DFT results

## SnPd (Pnma, #62)
DFT-r2SCAN results
volume per atom: 19 Å³/atom
measured: volume = 18.74 Å³/atom (diffraction)

## InLaCuGa2 (I-4m2)
DFT-r2SCAN results
volume per atom: 21 Å³/atom

## PtV3Hf2 (R-3m, #166), uniaxially strained by +1.5% along [0001]
r2SCAN+D3(BJ) results
N(E) within ~0.2 eV of EF: 0.743 states/eV per atom
energy difference ΔE with respect to the unstrained lattice: 2.617 meV per atom
applied uniaxial stress (σ > 0 for tension): 3.636 GPa

## KF2 (I4/mmm)
DFT-r2SCAN results
mass per unit volume: 2.625 g cm⁻³
mean NN distance: 2.210 Å
lattice parameter a: 3.637 Å
c-axis lattice parameter: 7.375 Å
avg. NN distance at the K site (2 neighbors): 2.707 Å